{"compound": "1T-Se₂V", "space_group": "P3̄m1, #164", "system": "-2% uniaxial strain along [0001]", "method": "HSE12s", "largest atomic spin magnetic moment [Bohr magnetons]": 1.793}
{"compound": "S₅SeV₃", "space_group": "P3m1, #156", "method": "HISS", "largest atomic spin magnetic moment [Bohr magnetons]": 1.262}
{"compound": "FeInLa₂O₆", "space_group": "R3̄, #148", "system": "on the lattice of La2GaFeO6", "method": "r2SCAN+rVV10", "largest atomic spin magnetic moment [Bohr magnetons]": 3.995}
{"compound": "2H-VTe2", "space_group": "P63/mmc", "system": "on the lattice of MoTe2", "method": "HSE03", "largest atomic spin magnetic moment [Bohr magnetons]": 1.420}
{"compound": "F₆NiZr", "space_group": "Fm3̄m, #225", "system": "+1.5% biaxial strain in the (001) plane", "method": "PBE0-1/3", "largest atomic spin magnetic moment [Bohr magnetons]": 1.841, "strain energy per atom [meV per atom]": 4.941, "half-trace of the in-plane stress tensor (compression negative) [GPa]": 3.146}
{"compound": "ScNiBi", "space_group": "F-43m", "system": "on the lattice of YNiBi", "method": "DFT (PBEsol)", "largest atomic spin magnetic moment [Bohr magnetons]": 0.000}
{"compound": "Ca₂O₃V", "space_group": "Immm, #71", "system": "+1.6% uniaxial strain along [010]", "method": "HISS", "largest atomic spin magnetic moment [Bohr magnetons]": 2.461, "strain energy per atom [meV per atom]": 2.428, "uniaxial stress σ (positive in tension) [GPa]": 3.847}
{"compound": "BrSTb", "space_group": "Pmmn, #59", "method": "HISS", "remark": "not the ground state", "largest atomic spin magnetic moment [Bohr magnetons]": 5.988}
{"compound": "O₄Rb₄Rh", "space_group": "C2/m, #12", "method": "r2SCAN meta-GGA", "largest atomic spin magnetic moment [Bohr magnetons]": 1.470}
{"compound": "F₃Mn", "space_group": "Pm3̄m, #221", "method": "r2SCAN+rVV10", "largest atomic spin magnetic moment [Bohr magnetons]": 3.566, "measured": "F3Mn (monoclinic, C2/c): ordered moment 4 μB (for Mn, neutron diffraction)"}
{"compound": "Cs₂F₅Ni", "space_group": "P4/mmm, #123", "system": "-2.4% uniaxial strain along [001]", "method": "r2SCAN+rVV10", "largest atomic spin magnetic moment [Bohr magnetons]": 0.826, "strain energy per atom [meV per atom]": 2.618, "uniaxial stress σ (positive in tension) [GPa]": -1.766}
{"compound": "Cd2MnI6", "space_group": "P-31m", "method": "DFT-LDA", "largest atomic spin magnetic moment [Bohr magnetons]": 4.275}
{"compound": "CoFeO3", "space_group": "R3c", "system": "on the lattice of TiFeO3", "method": "DFT (PBEsol)", "largest atomic spin magnetic moment [Bohr magnetons]": 3.474}
{"compound": "CsF₆Fe", "space_group": "R3̄m, #166", "system": "on the lattice of CsOsF6", "method": "WC", "largest atomic spin magnetic moment [Bohr magnetons]": 2.353}
{"compound": "CrO₆Pb₂Sb", "space_group": "C2/m, #12", "method": "HISS", "largest atomic spin magnetic moment [Bohr magnetons]": 2.616}
{"compound": "FeGeO₃", "space_group": "Pmma, #51", "system": "on the lattice of CuGeO3", "method": "HSE06 hybrid DFT", "largest atomic spin magnetic moment [Bohr magnetons]": 3.524}
{"compound": "VF2Cl2", "space_group": "P2/c", "system": "at 6 GPa", "method": "r2SCAN+D3(BJ)", "largest atomic spin magnetic moment [Bohr magnetons]": 0.905}
{"compound": "Mn₂S₄Sn", "space_group": "Cmmm, #65", "system": "+1.5% shear strain between [010] and [100]", "method": "OFR2", "largest atomic spin magnetic moment [Bohr magnetons]": 4.289}
{"compound": "AgMnO₂", "space_group": "C2/m, #12", "system": "+2% biaxial strain in the (100) plane, other dimensions held", "method": "HISS", "remark": "not the ground state", "largest atomic spin magnetic moment [Bohr magnetons]": 3.561, "strain energy per atom [meV per atom]": 13.07, "half-trace of the in-plane stress tensor (compression negative) [GPa]": 7.952}
{"compound": "BaCo2F6", "space_group": "P-31m", "system": "+1.6% uniaxial strain along [11-20]", "method": "DFT (PBEsol)", "largest atomic spin magnetic moment [Bohr magnetons]": 2.627, "strain energy per atom [meV per atom]": 0.406, "uniaxial stress σ (positive in tension) [GPa]": 0.547}
{"compound": "F₆MnTi", "space_group": "Fm3̄m, #225", "method": "DFT (PBEsol)", "largest atomic spin magnetic moment [Bohr magnetons]": 4.304}
{"compound": "MgMn₂O₃", "space_group": "C2/m, #12", "method": "HSE06 hybrid DFT", "largest atomic spin magnetic moment [Bohr magnetons]": 4.392}
{"compound": "PtS₆VZr", "space_group": "P3m1, #156", "system": "on the lattice of HfZrPtS6", "method": "HSEsol", "largest atomic spin magnetic moment [Bohr magnetons]": 1.294}
{"compound": "MoO₆RbS", "space_group": "P312, #149", "method": "r2SCAN meta-GGA", "remark": "doubtful: differences from other cells or methods may come from unequal k-meshes, smearings or other settings", "largest atomic spin magnetic moment [Bohr magnetons]": 0.576}
{"compound": "Ba₂LaO₆Ru", "space_group": "R3̄, #148", "system": "+1% uniaxial strain along [11-20]", "method": "HSE06 hybrid DFT", "remark": "not the ground state", "largest atomic spin magnetic moment [Bohr magnetons]": 1.886, "strain energy per atom [meV per atom]": 0.436, "uniaxial stress σ (positive in tension) [GPa]": 1.097, "measured": "unstrained Ba2LaO6Ru (P-1): ordered moment 1.96 μB (powder, for Ru, neutron diffraction)"}
{"compound": "C₂CdNiO₆", "space_group": "R3̄, #148", "system": "-1% biaxial strain in the (0001) plane", "method": "HSE06 hybrid DFT", "largest atomic spin magnetic moment [Bohr magnetons]": 1.773, "strain energy per atom [meV per atom]": 1.563, "half-trace of the in-plane stress tensor (compression negative) [GPa]": -2.448}
{"compound": "K2TiH5", "space_group": "P4/mmm", "method": "HISS", "remark": "doubtful: the run may have ended in a false, metastable or unconverged electronic or spin state", "largest atomic spin magnetic moment [Bohr magnetons]": 0.562}
{"compound": "Cl₂HgMn", "space_group": "C2/m, #12", "method": "DFT-LDA", "largest atomic spin magnetic moment [Bohr magnetons]": 4.220}
{"compound": "Cu₂GeO₄", "space_group": "Fddd, #70", "method": "AM05+U", "largest atomic spin magnetic moment [Bohr magnetons]": 0.653, "measured": "Cu2GeO4 (I41/amd): ordered moment 0.89 μB (for Cu, 2 K, neutron powder diffraction)"}
{"compound": "Fe₃GaSn₂", "space_group": "P6/mmm, #191", "method": "HSE12", "largest atomic spin magnetic moment [Bohr magnetons]": 3.053}
{"compound": "Cl₃FRb₂V", "space_group": "Immm, #71", "system": "+1.6% uniaxial strain along [001]", "method": "DFT-LDA", "remark": "not the ground state", "largest atomic spin magnetic moment [Bohr magnetons]": 3.055}
{"compound": "CuO₃Si", "space_group": "Pmma, #51", "system": "+0.5% biaxial strain in the (001) plane", "method": "r2SCAN+D3(BJ)", "remark": "not the ground state", "largest atomic spin magnetic moment [Bohr magnetons]": 0.723, "strain energy per atom [meV per atom]": 0.331, "half-trace of the in-plane stress tensor (compression negative) [GPa]": 0.936}